Task: estimate the HSE06+D3 result for P₂O₃ (P2₁).
Answer: V/N 14.2 Å3/atom
Experiment gives P2O3 (P21/m) a volume of 16.60 Å³/atom (diffraction).

Task: estimate the DFT (r2SCAN) result for TlHfO(AsO₄) (P2₁/c).
Answer: crystal density 6.79 g/cm³, energy relative to the most stable decomposition products -14 meV atom⁻¹ and E_coh 5.42 eV atom⁻¹

Task: estimate the DFT (r2SCAN) result for Sc₄TiTaC₅ (C2).
Answer: crystal density 5.33 g/cm³, energy relative to the most stable decomposition products 20 meV atom⁻¹, E_coh 6.82 eV atom⁻¹ and N(EF) 0.05 per eV per atom

Task: estimate the r²SCAN+rVV10 result for CsIn2GaTh3Te3 (C2/m).
Answer: shear modulus μ 20 GPa and Young's modulus 52 GPa